Calculations on 3R-NbSe2 (-1% [11-20] uniaxial strain) with optB88-vdW yield a density of electronic states g(E) within roughly 0.2 eV on either side of the Fermi level of 0.974 states/eV per atom, an average Fermi velocity of 2.212 10⁵ m/s, an E(ε) − E(0) of 0.832 meV/atom and a uniaxial stress (tension positive) of -1.241 GPa.
With PET-OMat-S (machine-learned potential), we obtain for Na2LaBiSe2S2 [P2/m] a Voigt–Reuss–Hill shear modulus of 21.16 GPa, a VRH Young's modulus of 52.91 GPa, a highest Gamma-point phonon wavenumber of the calculated cell of 220.4 cm⁻¹, an E_mix (ref. Na2LaBiS4 and Na2LaBiSe4, both P2/m) of 20.36 meV/atom, a Hill-averaged Poisson ratio of 0.250 and a polycrystalline longitudinal sound velocity of 3.650 km s⁻¹.
Calculations on B2NP [P-4m2] (at p = 2 GPa) with PET-OMAD-S (machine-learned potential) yield a lowest zone-centre optic mode frequency (negative when imaginary) of 397.4 cm⁻¹, a Tr(κ_L)/3 at 300 K of 109.9 W m-1 K-1, a κ_L (⊥ c, 300 K) of 109.5 W m-1 K-1, a c-axis lattice thermal conductivity at 300 K of 110.7 W m-1 K-1 and an isotropic average of the lattice thermal conductivity tensor at 300 K in the absence of isotopic disorder of 115.9 W m-1 K-1.
Calculations on MgCdHgZnTe4 [Pm] with GGA-PBEsol (remark: doubtful) yield an average high-frequency dielectric constant of 9.225 and a long-wavelength index of refraction (isotropic average) of 3.037.
Calculations on Ag3AuInSn [P3m1] with GGA-PBEsol yield a c-axis resistivity scaling figure of merit (ρ_0λ) of 12.45 10⁻¹⁶ Ω m².
With r²SCAN, we obtain for AgBS2 [I-42d] (under biaxial strain of -1% in the (001) plane) a V/N of 16.0 Å³ per atom.
With HSE, we obtain for CaY2S3O [Cm] a theoretical VBM–CBM gap of 3.45 eV.
Calculations on SnSi5C4Ge2 [P3m1] with SevenNet-0 (machine-learned potential) yield an enthalpy of formation of 0.24 eV atom⁻¹.
Calculations on Sn2Si3C3 [Pm] with HSE (remark: without LO-TO splitting) yield a highest phonon wavenumber at q = 0 (without LO–TO splitting) of 1034 cm⁻¹.
In the lab, GaAl3N4 (alloy, P63mc) shows a band gap of 5.2 eV (film, doped, 295 K, photoluminescence). Calculations on GaAl3N4 [P-4m2] (under biaxial strain of +2% in the (100) plane, other dimensions fixed) with PBEsol+D3(BJ) yield a theoretical VBM–CBM gap of 3.00 eV.
With r²SCAN, we obtain for K5H4F [R-3m] a lowest zone-centre optic mode frequency (negative when imaginary) of 51.45 cm⁻¹, an average high-frequency dielectric constant of 2.443, a long-wavelength index of refraction (isotropic average) of 1.563 and a signed birefringence (n_ε − n_ω) of -0.009.
When HfPdGa (P-62c) is measured, the volume is 16.99 Å³/atom (293 K, diffraction). Calculations on HfPdGa [P-6m2] with HSE yield a V/N of 17.2 Å³ per atom.
As measured, unstrained Pb3O4 (minium, P42/mbc) has a highest zone-centre phonon of 548 cm⁻¹ (powder, 295 K, micro-Raman). With GGA-PBEsol, we obtain for Pb3O4 [Pbam] (+3% [010] uniaxial strain) (remark: without LO-TO splitting) a highest phonon wavenumber at q = 0 (without LO–TO splitting) of 486 cm⁻¹.
With GGA-PBEsol, we obtain for MgZnCd2S3Se [Cm] an enthalpy of formation of -0.84 eV atom⁻¹.
Calculations on BN [P-6m2] (at 1.5 GPa) with r2SCAN+rVV10 yield a lowest zone-centre optic mode frequency (negative when imaginary) of 66.12 cm⁻¹.
Calculations on Ta2NbMo3 [R-3m] with LAK yield a density of electronic states g(E) within roughly 0.2 eV on either side of the Fermi level of 0.581 states/eV per atom.